Computed values

formula & space group & case & functional & result & observed \\
\hline
UGa2Al & P4/mmm & - & r2SCAN meta-GGA & bulk modulus 92 GPa & - \\
vanadium monoxide & #12 & - & r²SCAN+U & volume 10.6 Å³ per atom & VO (Fm-3m): volume = 8.74 Å³/atom (diffraction) \\
AlGaTlF7 & #12 & - & r²SCAN+rVV10 & net magnetic moment 0.00 μB per atom & - \\
Cu2SmO4 & #15 & - & r2SCAN meta-GGA & density 7.16 g/cm³; energy above competing phases -48 meV/atom & - \\
bismuth oxyselenide & #139 & - & vdW-DF-cx & volume 18.4 Å³ per atom & volume = 18.49 Å³/atom (diffraction) \\
FeMn2Nb3B4 & #59 & transition: Néel & PBE linear response, Monte Carlo & Néel temperature by linear response 583 K & - \\
TlCdBa & #194 & - & r2SCAN meta-GGA & density 7.47 g/cm³; energy above competing phases 11 meV/atom; cohesive energy 2.17 eV/atom; states at Fermi level 0.57 per eV per atom & - \\
rock-salt CsF & Fm-3m & - & DD-r²SCANH with spin-orbit coupling & excess of the least direct gap over the band gap by DD-r2SCANH 0.19 eV & - \\
Cs2LiRhI6 & Fm-3m & - & r2SCAN meta-GGA & volume 38.2 Å³ per atom & - \\
HfCrF6 & #139 & - & r²SCAN+U & calculated least direct gap 1.87 eV & - \\
Y3SbSe3 & #221 & - & r2SCAN meta-GGA & volume 29.1 Å³ per atom & - \\
C15 yttrium dialuminide & - & - & GGA-PBE & formation energy -0.54 eV per atom & formation enthalpy = -151 kJ/mol (298 K) \\
O3-NaTiO2 & R-3m & - & GGA-PBE & volume 10.8 Å³ per atom & - \\
Ga2SiSe4 & I222 & - & r2SCAN meta-GGA & calculated band gap 2.29 eV & - \\
Ga5CoGd3 & #189 & - & r2SCAN meta-GGA & largest atomic moment 7.18 μB; magnetisation 0.00 T; size of the spin polarisation at Fermi level 0.0 % & - \\
RbAgF3 & Pm-3m & - & r2SCAN meta-GGA & density 5.05 g/cm³; energy above competing phases -31 meV/atom; cohesive energy 3.32 eV/atom; states at Fermi level 0.28 per eV per atom & - \\
ScReF7 & I4mm & - & r²SCAN+rVV10 & volume 13.5 Å³ per atom & - \\
CdPtTi4 & #123 & - & GGA-PBE & volume 17.4 Å³ per atom & - \\
ZrI2 & P21/m & - & HSE06 hybrid DFT & net magnetic moment 0.00 μB per atom & - \\
ZrPb3S2 & #164 & - & r2SCAN meta-GGA & formation energy -0.88 eV per atom & - \\
beryllium sulfate & #216 & - & r2SCAN meta-GGA & calculated band gap 6.76 eV & - \\
claudetite II (As2O3) & P21/c & - & r²SCAN+D4 & volume 16.8 Å³ per atom & volume = 15.30 Å³/atom (diffraction) \\
SrGeF4 & #63 & - & r2SCAN meta-GGA & density 4.13 g/cm³; energy above competing phases 131 meV/atom; cohesive energy 4.68 eV/atom & - \\
Sr2CoMnO6 & I4/mmm & - & r²SCAN+U & largest atomic moment 2.75 μB; magnetisation 0.71 T; size of the spin polarisation at Fermi level 36 %; lead of parallel spins over the best other order 32 meV per magnetic atom & - \\
CrCa2Cl6 & #2 & - & r²SCAN+rVV10 & formation energy -2.32 eV per atom & - \\
PtLaAsO6 & #149 & - & r2SCAN meta-GGA & net magnetic moment 0.00 μB per atom & - \\
Pt4EuGe2 & #65 & - & r2SCAN meta-GGA & net magnetic moment 1.02 μB per atom & - \\
CaCrSiS4 & I-4 & - & r²SCAN+rVV10 & formation energy -1.28 eV per atom & - \\
Mn3MgCsAs3 & #28 & - & r²SCAN+rVV10 & calculated least direct gap 0.71 eV & - \\
CaLiP & #194 & - & HSE06 hybrid DFT & calculated least direct gap 2.39 eV & - \\
Ca2Ni4Zn13 & R3m & - & r2SCAN meta-GGA & net magnetic moment 0.00 μB per atom & - \\
Fe3Li5O8 & #1 & - & r²SCAN+U & formation energy -1.86 eV per atom & - \\